DFT results

Y3Ga8 (Immm), on the lattice of Ca3Ga8 | rev-vdW-DF2 | computed Eg: 0.0 eV
PbSiSb2 (P3m1) | hybrid DFT (HSE06) | computed Eg: 0.0 eV
InGaAl2N4 (P-42m), -2% uniaxial strain along [100] | HSE06@PBE | computed Eg: 2.9 eV
ZrGeSi4N8 (Pm), -3.6% biaxial strain in the (001) plane | DFT-PBE | computed Eg: 2.1 eV
MgZnSe2 (P3m1), P3m1 order with 12% unlike pairs | hybrid DFT (HSE06) | computed Eg: 2.5 eV
Heusler LiIrGa2 | PW91 | computed Eg: 0.0 eV; vs lab value: band gap 0 eV (a metal, no gap)
Li2TaSbO6 (R3), -0.5% biaxial strain in the (0001) plane | DFT-PBE | computed Eg: 3.2 eV
Pb2ZrTiO6 (P4/mmm) | HSEsol | computed Eg: 3.2 eV
Li2TaNbO6 (C2/c) | HSE06@PBE | computed Eg: 5.8 eV
c-BAs | HSE06@PBE | computed Eg: 1.8 eV; vs lab value: band gap 1.81 eV (cubic)
Ge3HfO8 (Immm), -0.75% uniaxial strain along [010] | HSE06@PBE | computed Eg: 3.4 eV
Re3NbS5Se3 (P3m1) | optB88-vdW | computed Eg: 0.0 eV
Cd2Ga2O5 (P-3m1), at 4 GPa | DFT-PBEsol | computed Eg: 0.6 eV
Cd3S2Se (P2/m), -2.4% biaxial strain in the (001) plane, other dimensions held | DFT (r2SCAN) (remark: doubtful: the gap is so narrow that the bands may be crossed or inverted) | computed Eg: 0.1 eV
RuCo3Si8 (R-3m) | revTPSS | computed Eg: 0.0 eV
Pb2GaNbO6 (Amm2) | DFT (r2SCAN) | computed Eg: 2.4 eV
BaTiO3 (I4/m) | HSEsol | computed Eg: 3.9 eV; vs lab value: BaTiO3 (P4mm): band gap 3.4 eV
WMoS2Se2 (P-6m2), +1% uniaxial strain along [1-100], other dimensions held | GLLB-SC | computed Eg: 0.6 eV; vs lab value: WMoS2Se2 (alloy, P63/mmc): optical gap 1.74 eV (nanostructure, UV-Vis absorbance)
PbSrSn2O6 (P-6m2) | DFT (LDA) | computed Eg: 2.4 eV
cubic BaZrO3 (Pm-3m), -1% biaxial strain in the (111) plane | HSE06@PBE | computed Eg: 4.9 eV; vs lab value: unstrained BaZrO3 (cubic perovskite, Pm-3m): band gap 4.8 eV (powder, UV-visible spectroscopy)
Ba2TiPbO6 (Amm2) | hybrid DFT (HSE06) | computed Eg: 1.7 eV
high quartz (SiO2), +2.4% biaxial strain in the (10-10) plane, other dimensions held | HSE06@PBE | computed Eg: 7.3 eV; vs lab value: unstrained SiO2 (phase not stated): band gap 9.0 eV (indirect)
InN, -2.25% biaxial strain in the (0001) plane | DFT-PBEsol | computed Eg: 0.0 eV; vs lab value: unstrained InN (wurtzite, P63mc): band gap 0.7 eV (298 K, approximate)
CdHgCa2S4 (P3m1) | HSE06@PBE | computed Eg: 1.7 eV
GeSi9 (I-4), -1.6% biaxial strain in the (001) plane | HSEsol | computed Eg: 0.9 eV
NbP (P-6m2), +1.5% biaxial strain in the (0001) plane, other dimensions held | DFT-PBE | computed Eg: 0.0 eV; vs lab value: unstrained NbP (I41md): band gap 0 eV (a metal, no gap)
IrIn (Pm-3m), +1% biaxial strain in the (001) plane | DFT (r2SCAN) | computed Eg: 0.0 eV
FeRhPdNi (Pmmm) | DFT-PBEsol | computed Eg: 0.0 eV
α-PbO (P4/nmm) | rVV10 | computed Eg: 1.2 eV; vs lab value: band gap 1.9 eV (tetragonal, indirect)
SrPdF4 (I4/mcm), on the lattice of BaPdF4 | revPBE | computed Eg: 1.0 eV
Ca2NbWO6 (P4/m), at 8 GPa | DFT (LDA) | computed Eg: 0.0 eV
TaAg3 (Pm-3m), +1.5% uniaxial strain along [111] | AM05 | computed Eg: 0.0 eV